Crystal	Space group	expt.	Method	V/N [Å³/atom]
tetragonal SrNiN	P4/mmm, no. 123	-	r2SCAN meta-GGA	17.1
Ruddlesden-Popper Ba2ZrO4	I4/mmm	volume = 17.16 Å³/atom (diffraction)	r2SCAN meta-GGA	16.9
ThAl2C2	P63/mmc	-	vdW-DF3-opt2	13.8
D024 TiPt₃	P6₃/mmc, no. 194	TiPt3 (P-3m1): volume = 14.61 Å³/atom (diffraction)	r2SCAN meta-GGA	15.1
tetragonal Hf₃Al₂	P4/mbm, no. 127	-	r2SCAN meta-GGA	19.6
RaPbW2O8	I-4	-	r2SCAN meta-GGA	16.5
thortveitite-type Mg₂As₂O₇	C2/m, no. 12	volume = 11.77 Å³/atom (diffraction)	r²SCAN+rVV10	11.7
orthorhombic ZnGa₂As₂PH₃S	Cmc2₁, no. 36	-	HSE06 hybrid DFT	18.5
cubic Li₂PdP	F-43m, no. 216	-	r2SCAN meta-GGA	12.6
tetragonal RbCuBeSe₂	I-4m2, no. 119	-	r2SCAN meta-GGA	21.6
cubic LiNi₂Al	Fm-3m, no. 225	-	DFT (PBEsol)	11.1
monoclinic ScNb₄GaSi₂	C2/m, no. 12	-	r2SCAN meta-GGA	16.9
rhombohedral CdSnI₄	R-3m, no. 166	-	optB86b-vdW	38.0
NiZrSe2	P3m1	-	r2SCAN meta-GGA	19.5
tetragonal ThW₂O₈	P422, no. 89	-	r2SCAN meta-GGA	14.4
triclinic CuZnGeSi₂As₅	P1, no. 1	-	HSE06 hybrid DFT	21.5
hexagonal Sc₂Os₃Si	P6₃/mmc, no. 194	-	r2SCAN meta-GGA	16.0
TiMo2C	I4/mmm	-	DFT (PBE)	13.6
LaAgTi2O6	Fm-3m	-	r2SCAN meta-GGA	11.7
cubic Lu₂GeTe₄	Fd-3m, no. 227	-	r²SCAN+rVV10	34.0
LaTaON2	I212121	-	r2SCAN meta-GGA	13.3
tetragonal Ti₂W₅Co	P4/mmm, no. 123	-	r2SCAN meta-GGA	15.3
orthorhombic Ca₂Ni₂GaC	Immm, no. 71	-	r2SCAN meta-GGA	17.8
tetragonal Ca₂Al₅Si	P4/mmm, no. 123	-	DFT (PBEsol)	18.8
cubic LiSc₂In	Fm-3m, no. 225	-	r2SCAN meta-GGA	21.6
ZrCl	P-3m1	ZrCl (R-3m): volume = 22.37 Å³/atom (diffraction)	r²SCAN+rVV10	22.1
Ca6Tl5F2	I4/mmm	-	r²SCAN+rVV10	24.8
tetragonal Zn₂PdO₃	P4₂/mmc, no. 131	-	r2SCAN meta-GGA	12.1
orthorhombic Ba₂GeS₃F₂	Pnma, no. 62	-	r2SCAN meta-GGA	23.0
orthorhombic Zr₅Os	Pmmn, no. 59	-	r²SCAN+rVV10	21.0
2H-LiTaSe₂	P6₃/mmc, no. 194	-	r2SCAN meta-GGA	18.0
monoclinic TiW₃P₄	Pm, no. 6	-	r2SCAN meta-GGA	14.8